First-principles data

- Fe$_{2}$PtPd intermetallic (space group Pmmm): BLYP magnetic moment per atom 1.62 Bohr magnetons per atom
- copper nickel indium antimonide Cu$_{3}$Ni$_{3}$In$_{2}$Sb$_{2}$ (space group Pmm2), keeping the Pd$_{3}$Ni$_{3}$In$_{2}$Sb$_{2}$ lattice: LAK DOS within ~0.2 eV of E$_{F}$ 0.364 states/eV per atom
- BeSiN2 (space group P-6m2): PET-MAD-S 1.6 (machine-learned potential) volume 9.6 Å3/atom; vs measured: BeSiN2 (Pna21): volume = 8.36 Å³/atom (diffraction)
- As5 Cu3 Ni1 Sb3 (space group Pm): PBE density 6.912 g/cm^3, mean NN distance 2.485 Å, unit-cell parameter a 4.995 Å, cell length b 3.871 Å, length of lattice vector c 12.30 Å, lattice parameter β (conventional cell) 91.44 °